Simulation summary

| Compound | Space group | Case | Method | Remark | Result | observed |
|---|---|---|---|---|---|---|
| Rh5Sn | Cmmm | - | WC | - | electronic DOS in a window of about ±0.4 eV centered on the Fermi energy 1.205 states/eV per atom | - |
| tetragonal CaAuAl | P4/nmm, tetragonal | - | HSE06 | - | volume 22.4 Å3/atom | - |
| trigonal V3S2Se4 | P-3m1, trigonal | - | HSE06+D3(BJ) | - | electronic DOS in a window of about ±0.2 eV centered on the Fermi energy 0.061 states/eV per atom; degree of spin polarisation around E_F 30.67 %; largest on-site spin moment 1.404 Bohr magnetons | - |
| Cr3Si-type Ta3Si | - | - | r²SCAN | - | electronic DOS in a window of about ±0.4 eV centered on the Fermi energy 0.874 states/eV per atom; maximum zone-centre phonon frequency ω_max of the modelled cell 264.0 1/cm | - |
| tetragonal Co2CrTe4 | P-42m, tetragonal | - | HISS | not the ground state | calculated bandgap energy 0.00 eV | - |
| orthorhombic Na3Li3TePo2 | Imm2, orthorhombic | - | optB88-vdW | - | formation energy referenced to the Immm phases of Na6TePo2 and Li6TePo2 42.68 meV atom⁻¹ | - |
| H-lanthanum borate | P21/m, monoclinic | - | r²SCAN | - | Debye temperature from elastic constants 424.2 K | - |
| monoclinic Nb4Pd | C2/m, monoclinic | - | r²SCAN | - | electronic DOS in a window of about ±0.2 eV centered on the Fermi energy 0.858 states/eV per atom | - |
| cubic NdNi4Ag | F-43m, cubic | - | MACE-MPA-0 (machine-learned potential) | - | lowest q = 0 optical phonon frequency ν_opt (minus sign if imaginary) 107.4 1/cm | - |
| hexagonal RbKNaP | P63mc, hexagonal | - | PET-OMat-S (machine-learned potential) | without LO-TO splitting | top zone-centre optical mode 168 1/cm | - |
| orthorhombic GeAl2O4 | Ama2, orthorhombic | - | r2SCAN+rVV10 | - | m_h* (harmonic average over directions) 2.151 m₀ | - |
| tetragonal Rb3AuI2 | I4/mmm, tetragonal | - | HISS+SOC | - | volume 49.1 Å3/atom | - |
| rhombohedral InNiF6 | R-3, rhombohedral | +3% uniaxial strain along [0001], other dimensions held | PET-OMat-S (machine-learned potential) | - | E_strained − E_unstrained 3.357 meV atom⁻¹; uniaxial tensile stress (negative in compression) 2.646 GPa | - |
| trigonal HfV3S3Se5 | P3m1, trigonal | - | rVV10 | - | electronic DOS in a window of about ±0.4 eV centered on the Fermi energy 0.643 states/eV per atom; degree of spin polarisation around E_F 63.20 %; Hill shear modulus 22.08 GPa; modulus of elasticity (Hill average) 55.44 GPa; single-crystal elastic constant C11 101.0 GPa; single-crystal elastic constant C12 29.67 GPa | - |
| tetragonal BeHg4Se5 | I-4, tetragonal | - | GGA-PBEsol | - | lowest q = 0 optical phonon frequency ν_opt (minus sign if imaginary) 26.32 1/cm | - |
| LiSbTe2 | R-3m | - | GGA-PBEsol | doubtful | static dielectric constant κ 100.7 | - |
| trigonal ordered Pb2CdSe2.5Te0.5 | P-3m1, trigonal | - | r2SCAN+SOC | - | volume 28.0 Å3/atom | - |
| monoclinic Ag4PbSiS6 | Cm, monoclinic | - | HSE06 | - | volume 23.7 Å3/atom | - |
| tetragonal ordered Hf0.5Zr0.5O2 | P-4m2, tetragonal | - | r²SCAN | without LO-TO splitting | top zone-centre optical mode 667 1/cm | - |
| tetragonal ordered ScZr0.5Ti0.5Ag4 | I4/mmm, tetragonal | - | GGA-PBEsol | - | volume 17.7 Å3/atom | - |
| cubic indium nitride | F-43m, cubic | - | PET-OMat-S+D3(BJ) (machine-learned potential) | - | volume 15.8 Å3/atom | InN (P63mc): volume 15.39 Å³/atom (diffraction) |
| thortveitite-type indium disilicate | - | -1% uniaxial strain along [001] | optB86b-vdW | - | calculated direct gap E_g,dir 2.819 eV | - |
| orthorhombic Cs4Au3Ag | Pmm2, orthorhombic | - | SCAN+rVV10 | doubtful: it includes the strain energy of another functional's geometry | ΔH_f -0.29 eV per atom | - |
| tetragonal RhPt2Sn | P4/mmm, tetragonal | - | GGA-PBEsol | without LO-TO splitting | top zone-centre optical mode 203 1/cm | - |